1. CaMnSb$_{2}$ in P4/nmm: mBEEF (remark: not the ground state) DOS within ~0.2 eV of E$_{F}$ 0.490 states/eV per atom, spin polarisation in the vicinity of the Fermi level -1.97 %, maximum atom-resolved spin moment 3.753 μB
2. NiSb$_{3}$Zr$_{5}$ in P6$_{3}$/mcm, cobalt replacing nickel, dopant: Co, 16.7%: PBEsol DOS within ~0.4 eV of E$_{F}$ 0.678 states/eV per atom
3. PdPt$_{14}$Ru in P4/mmm, neutral platinum-site vacancy (site 1 of 5), pure-element reservoirs, 32-atom supercell: GAM (remark: doubtful: it includes the strain energy of another functional's geometry) energy of formation 0.76 eV
4. Co$_{2}$IrTi$_{3}$ in P4/mmm: PBEsol DOS within ~0.4 eV of E$_{F}$ 1.104 states/eV per atom, spin polarisation in the vicinity of the Fermi level 6.73 %, maximum atom-resolved spin moment 0.775 μB
5. H$_{6}$RhY in R-3m, lanthanum replacing yttrium, 1-in-8 replacement: PET-OMat-S (machine-learned potential) energy of substitution -0.51 eV
6. WCo5Al4 in P4/mmm, (110) surface, 3.9 Å film: r²SCAN calculated electronic band gap 0.00 eV
7. Al$_{7}$As$_{3}$P$_{4}$ in R3, silicon replacing phosphorus (site 2 of 2), 1-in-12 replacement: r²SCAN length of lattice vector a 10.44 angstrom, lattice parameter c 9.631 angstrom, average distance from the dopant site to its 4 nearest neighbors 2.422 angstrom, relative change in mean atomic volume 0.684 %
8. β-InSe, titanium replacing selenium, 1-in-16 replacement: r2SCAN+rVV10 length of lattice vector a 4.022 angstrom, lattice parameter c 16.30 angstrom, average distance from the dopant site to its 3 nearest neighbors 2.747 angstrom, relative change in mean atomic volume -3.901 %
9. AuRb$_{3}$Sn$_{4}$ in Pmmn, (100) face, 17.7 Å slab: HISS calculated electronic band gap 0.58 eV
10. InKTe$_{2}$ in I4/mcm, (100) face, 12.8 Å slab: HISS+SOC calculated min. direct gap 2.190 eV
11. Al$_{4}$Ni$_{2}$PtRu in P4mm: PBEsol formation energy -0.76 eV atom⁻¹
12. InSc$_{3}$Zn$_{2}$ in P4/mmm: r²SCAN length of lattice vector a 3.334 angstrom, lattice parameter c 10.65 angstrom
13. AsAuTe in C2/m, (100) face, 11.8 Å slab: LDA DOS within ~0.2 eV of E$_{F}$ 0.467 states/eV per atom
14. Al$_{4}$O$_{12}$TiZr$_{2}$ in R-3: SevenNet-l3i5 (machine-learned potential) incompressibility 209 GPa
15. InK$_{2}$O$_{4}$Tl in P2/m, cadmium replacing thallium, 1-in-6 replacement: LDA (remark: doubtful: it includes the strain energy of another functional's geometry) energy of substitution 0.72 eV
16. CoNb in Pnma: HISS DOS within ~0.2 eV of E$_{F}$ 0.315 states/eV per atom
17. La4Zn3Si5 in P-6m2, Ag substituting for Zn (site 1 of 2), 1 in 9: PBEsol DOS within ~0.4 eV of E$_{F}$ 0.479 states/eV per atom
18. AgCuPt$_{2}$Sc$_{4}$ in R-3m: HSE06 DOS within ~0.4 eV of E$_{F}$ 0.500 states/eV per atom
19. Ga$_{2}$O$_{4}$Zn in Imma, neutral zinc-site vacancy, 28-atom simulation cell: HSE06 (remark: doubtful: the run may have ended in a false, metastable or unconverged electronic or spin state) calculated widest DOS gap near the Fermi level E$_{F}$ 2.055 eV, calculated ε(lowest unoccupied) − ε(highest occupied) 0.000 eV, maximum atom-resolved spin moment 0.333 μB
20. 2H-WTe2 in P63/mmc: HLE17 calculated widest DOS gap near the Fermi level E$_{F}$ 0.964 eV, calculated ε(lowest unoccupied) − ε(highest occupied) 0.964 eV; vs expt.: WTe2 (6-layer polytype, Pmn21): band gap 0.03 eV (film, doped, 2 layers, 10 K, ARPES)
21. lithium aluminum selenide (LiAlSe2) in No. 33, (010)-oriented surface, 12.4 Å thin film: PBEsol conduction band minimum below the vacuum level 3.30 eV
22. MgCdZn2Te4 in Amm2, Cu substituting for Zn, 1 in 8: r²SCAN length of lattice vector a 4.402 angstrom, cell parameter along the b axis 8.880 angstrom, lattice parameter c 12.77 angstrom, average distance from the dopant site to its 4 nearest neighbors 2.600 angstrom, relative change in mean atomic volume -0.825 %
23. AsSbSr$_{2}$Zn in Cmc2$_{1}$: WC electron band mass 0.52 m0
24. ordered W$_{0.5}$Mo$_{0.5}$S$_{1.5}$Se$_{0.5}$ in Imm2, neutral sulfur-site vacancy (site 3 of 3), pure-element reservoirs, 24-atom supercell: r2SCAN+D3(BJ) energy of formation 3.51 eV
25. As$_{2}$NNi$_{2}$Sr$_{2}$ in C2/m, (010) face, 4.0 Å slab: HSEsol work function Φ 2.70 eV
26. C$_{4}$LaN$_{8}$RbSi in I-4, neutral nitrogen-site vacancy (3-fold site), pure-element reservoirs, 30-atom supercell: r2SCAN+rVV10 energy of formation 3.20 eV
27. CuGe$_{2}$La$_{2}$Ni in P-6m2, zirconium replacing lanthanum, 1-in-8 replacement: SOGGA DOS within ~0.4 eV of E$_{F}$ 0.730 states/eV per atom
28. CdHg$_{2}$S$_{3}$ in Imm2, (100) face, 12.4 Å slab: vdW-DF3-opt2 calculated min. direct gap 0.636 eV
29. As$_{4}$CdGa$_{2}$Si in I-42m: PBEsol volume 23.2 A^3/atom
30. V10Mn in C2/m, (001) surface, 9.7 Å film: PBEsol surface energy σ 3.00 J m⁻²
31. ordered InP$_{0.6}$Sb$_{0.4}$ in C2, neutral antisite phosphorus on the antimony sublattice, pure-element reservoirs, 40-atom supercell: HSE06 (remark: doubtful: it includes the strain energy of another functional's geometry) energy of formation -0.08 eV
32. Cu2ZrS3 in P21/m: BEEF-vdW (remark: doubtful: it includes the strain energy of another functional's geometry) formation energy -0.85 eV atom⁻¹